Calculated properties

According to r²SCAN, TaB [Fm-3m] (in the TaC lattice) (remark: without LO-TO splitting) has a highest Γ-point phonon frequency of 662 cm⁻¹.

According to rev-vdW-DF2, ordered Cd0.5Zn0.5Se0.5Te0.5 [Pmm2] ((001) in-plane biaxial strain of -2%) (remark: without LO-TO splitting) has a highest Γ-point phonon frequency of 212 cm⁻¹.

At the PBE+D3(BJ) level, Cs2SnI6 [Fm-3m] (+2% uniaxial deformation along [001], cell otherwise fixed) (remark: without LO-TO splitting) shows a highest Γ-point phonon frequency of 149 cm⁻¹.

At the SevenNet-l3i5 (machine-learned potential) level, Ba2ZrRuO6 [Fm-3m] (remark: without LO-TO splitting) shows a highest Γ-point phonon frequency of 739 cm⁻¹.

At the MACE-MPA-0 (machine-learned potential) level, Bi2FeAlO6 [R3] (remark: not the ground state; without LO-TO splitting) shows a highest Γ-point phonon frequency of 616 cm⁻¹.

According to EAM (force field), CoCuAl [P3m1] (remark: doubtful: it relaxed to a cell whose proportions differ from the given one's by over 8%; without LO-TO splitting) has a highest Γ-point phonon frequency of 262 cm⁻¹.

According to PET-OMat-S+D3(BJ) (machine-learned potential), In2S3 [R-3m] ((0001) in-plane biaxial strain of +1.5%) (remark: without LO-TO splitting) has a highest Γ-point phonon frequency of 279 cm⁻¹. When unstrained In2S3 (beta, I41/amd) is measured, the highest zone-centre phonon is 368 cm⁻¹ (300 K, Raman).

At the GGA-PBEsol level, PbTiO2Se [P4mm] (remark: without LO-TO splitting) shows a highest Γ-point phonon frequency of 446 cm⁻¹.

At the PET-OMat-S (machine-learned potential) level, Ni2AuSn [P4/mmm] (remark: without LO-TO splitting) shows a highest Γ-point phonon frequency of 207 cm⁻¹.

At the GGA-PBEsol level, spinel Si3N4 (remark: without LO-TO splitting) shows a highest Γ-point phonon frequency of 953 cm⁻¹. As measured, Si3N4 (P63/m) has a highest zone-centre phonon of 1047 cm⁻¹ (Raman).

According to r²SCAN, MnNi2 [P-3m1] (remark: without LO-TO splitting) has a highest Γ-point phonon frequency of 290 cm⁻¹.

According to GFN1-xTB (tight binding), ordered Si0.5Ge0.5 [R3m] ((0001) in-plane biaxial strain of +1%) (remark: without LO-TO splitting) has a highest Γ-point phonon frequency of 395 cm⁻¹. When Si0.5Ge0.5 (diamond-type random alloy, Fd-3m) is measured, the highest zone-centre phonon is 490 cm⁻¹ (film, 300 K, Raman scattering).

According to PET-OMat-S (machine-learned potential), ZrTi2PdSi4 [Pm] (remark: without LO-TO splitting) has a highest Γ-point phonon frequency of 423 cm⁻¹.

According to GGA-PBE, TiMoMn2 [Fm-3m] (remark: without LO-TO splitting) has a highest Γ-point phonon frequency of 275 cm⁻¹.

At the PET-OMat-S (machine-learned potential) level, ordered MgTe0.5S0.5 [P-4m2] (remark: without LO-TO splitting) shows a highest Γ-point phonon frequency of 292 cm⁻¹.

According to GGA-PBEsol, t-HfO2 (uniaxial strain ∥ [001]: +2%) (remark: without LO-TO splitting) has a highest Γ-point phonon frequency of 669 cm⁻¹. As measured, unstrained HfO2 (P21/c) has a highest zone-centre phonon of 773 cm⁻¹ (Raman scattering).